First-principles data

Within PBEsol, Ga2CuAuSe4 (space group I-4, no. 82) (on the lattice of AuCuIn2Se4) (remark: without LO-TO splitting) is found to have a highest-frequency Γ mode without LO–TO splitting of 201 cm-1. Within PBEsol, Zn2Be4S3Se3 (space group P3m1, no. 156) (remark: without LO-TO splitting) is found to have a highest-frequency Γ mode without LO–TO splitting of 605 cm-1. Within PET-OMat-S (machine-learned potential), In2AgLiS4 (space group I-4, no. 82) is found to have a V/N of 24 Å^3/atom. Within PBEsol on HSE06 bands+SOC, BeNaP (space group P63/mmc, no. 194) is found to have an orientation-averaged electron mobility at 300 K of 48.77 cm²/Vs, an electron mobility (⊥ c, 300 K) of 53.34 cm²/Vs, a μe,∥c (300 K) of 39.62 cm²/Vs, a one-third of the trace of the hole mobility tensor at 300 K of 49.36 cm²/Vs, a mobility of holes parallel to the basal plane at T = 300 K of 71.02 cm²/Vs and a hole mobility parallel to c at T = 300 K of 6.050 cm²/Vs. Al2GaP2Sb (space group I-4m2, no. 119) (at 4 GPa) was studied in HSE12, where its theoretical band gap equals 1.7 eV. Within PBEsol, Zn4BeSeTe4 (space group Imm2, no. 44) is found to have a theoretical direct band gap of 1.370 eV. Within PET-OMAD-S (machine-learned potential), MgSe (space group R3m, no. 160) is found to have a c44 of 9.51 GPa, a VRH Poisson's ratio of 0.394, a polycrystalline longitudinal elastic wave velocity vl of 4.277 km/s, a transverse elastic wave velocity in the polycrystal of 1.791 km/s and a Debye characteristic temperature from elastic data of 203.1 K. CdSb2 (space group Pna21) was studied in PBEsol, where its mh* (harmonic average over directions) equals 0.330 m0, its G_VRH equals 15.80 GPa, its E_VRH equals 41.66 GPa, its VRH Poisson's ratio equals 0.318 and its polycrystalline longitudinal elastic wave velocity vl equals 3.247 km/s. Within HSE06, Ag2Pt3Ba (space group P6/mmm, no. 191) (on the lattice of BaPt3Cu2) (remark: without LO-TO splitting) is found to have a highest-frequency Γ mode without LO–TO splitting of 291 cm-1. AlCaNaH6 (space group F-43m, no. 216) (on the lattice of NaSrAlH6) was studied in PBEsol, where its theoretical direct band gap equals 1.942 eV. Si3C (space group Imm2, no. 44) was studied in PBEsol (remark: without LO-TO splitting), where its highest-frequency Γ mode without LO–TO splitting equals 657 cm-1. Ti3Co2Cu3 (space group P-62m) was studied in PBEsol, where its c33 equals 227.0 GPa, its c44 equals 67.80 GPa, its VRH Poisson's ratio equals 0.314, its polycrystalline longitudinal elastic wave velocity vl equals 5.946 km/s, its transverse elastic wave velocity in the polycrystal equals 3.096 km/s and its Debye characteristic temperature from elastic data equals 438.9 K. Within r2SCAN, GaAg3 (space group P-6m2) (on the lattice of AuAg3) is found to have a density of states N(E) averaged over approximately EF ± 0.2 eV of 0.232 states/eV per atom, a Drude ħω_p (rms average over x, y and z) of 7.649 eV, an in-plane Drude plasma frequency of 7.542 eV, an intraband plasma energy for polarisation parallel to the c axis of 7.860 eV, a direction-averaged ρλ of 10.98 10⁻¹⁶ Ω m² and a basal-plane resistivity scaling figure of merit (ρ0λ) of 10.58 10⁻¹⁶ Ω m². chalcopyrite InCuS2 was studied in BEEF-vdW, where its V/N equals 22 Å^3/atom. Experimentally, it has a volume of 21.20 Å³/atom (diffraction). ZrMn2As2 (space group I4/mmm) was studied in PBEsol, where its magnetic moment per atom equals 0.8 Bohr magnetons per atom. Within r²SCAN+D3(BJ), NbOClBr2 (space group C2, no. 5) (remark: without LO-TO splitting) is found to have a highest-frequency Γ mode without LO–TO splitting of 649 cm-1. GaY4N5 (space group Immm, no. 71) was studied in PBEsol, where its enthalpy of formation equals -1.4 eV atom⁻¹. SnCa3Se4 (space group P4/mmm, no. 123) (at 0.5 GPa) was studied in r²SCAN+D3(BJ), where its theoretical band gap equals 0.5 eV. Cd2BeTe3 (space group P3m1, no. 156) was studied in PBEsol, where its enthalpy of formation equals -0.3 eV atom⁻¹. Within PBEsol, ZrHfGe2 (space group Pm, no. 6) is found to have a V/N of 18 Å^3/atom. Within PBEsol, Hf2ScN2 (space group Immm, no. 71) is found to have a bulk elastic modulus of 179 GPa. Zn2AgAu2Sr (space group C2/m, no. 12) was studied in HSE06, where its theoretical band gap equals 0.0 eV. Within MACE-MPA-0 (machine-learned potential), Al2Ga2N3P (space group Cm, no. 8) is found to have a Debye characteristic temperature from elastic data of 548.8 K. Within LDA (VWN), GaPtLa (space group P63/mmc, no. 194) is found to have a theoretical band gap of 0.0 eV. Within r2SCAN, AuCuPdTi (space group I-4m2, no. 119) is found to have a density of states N(E) averaged over approximately EF ± 0.2 eV of 0.529 states/eV per atom, an average vF of 3.421 10⁵ m/s, a spin polarisation of the electronic states near the Fermi level of 41.84 %, a largest local spin magnetic moment μ_spin of 0.475 μ_B, a Drude ħω_p (rms average over x, y and z) of 4.009 eV and an in-plane Drude plasma frequency of 4.589 eV. Within N12, MnVAs (space group P4/nmm, no. 129) is found to have a V/N of 12 Å^3/atom. When it is measured, the volume is 14.97 Å³/atom (diffraction). Within HSE06, antifluorite Li2Te (space group Fm-3m, no. 225) (-1% biaxial strain in the (001) plane) is found to have a theoretical direct band gap of 4.086 eV, an E_strain of 0.794 meV per atom and a half-trace of the in-plane stress tensor (compression negative) of -0.565 GPa. Ga2MgO4 (space group Cmcm, no. 63) was studied in PBEsol, where its enthalpy of formation equals -2.1 eV atom⁻¹. AlPO4 (space group P21, no. 4) (+2.4% biaxial strain in the (001) plane) was studied in SOGGA, where its E_strain equals 0.673 meV per atom and its half-trace of the in-plane stress tensor (compression negative) equals 0.537 GPa. Within r2SCAN, scheelite-type BaWO4 (space group I41/a) (+3.6% shear strain between [110] and [001]) is found to have an E_strain of 1.938 meV per atom and a shearing stress of 1.021 GPa. OsAsSe (space group P21/c) was studied in r2SCAN, where its V/N equals 18 Å^3/atom. Al2Ga3AsSb4 (space group R3m, no. 160) was studied in r2SCAN, where its lattice parameter a equals 4.290 Å, its lattice constant c equals 52.53 Å, its D_calc equals 4.909 g/cm³, its average nearest-neighbor distance equals 2.599 Å, its minimum distance from As to its nearest neighbors equals 2.458 Å and its maximum first-shell bond length around arsenic equals 2.580 Å.